DFT results

* Na2CdSiSe4 (space group I-42m, tetragonal), (100) slab, 11.2 Å thick: DFT-HSE06 calculated min. direct gap 3.007 eV
* YZnAsO (space group R-3m, rhombohedral), (11-20) slab, 3.9 Å thick: DFT-HSE06 calculated min. direct gap 2.399 eV; vs measured: bulk YZnAsO (P4/nmm): band gap 1.9 eV (optical)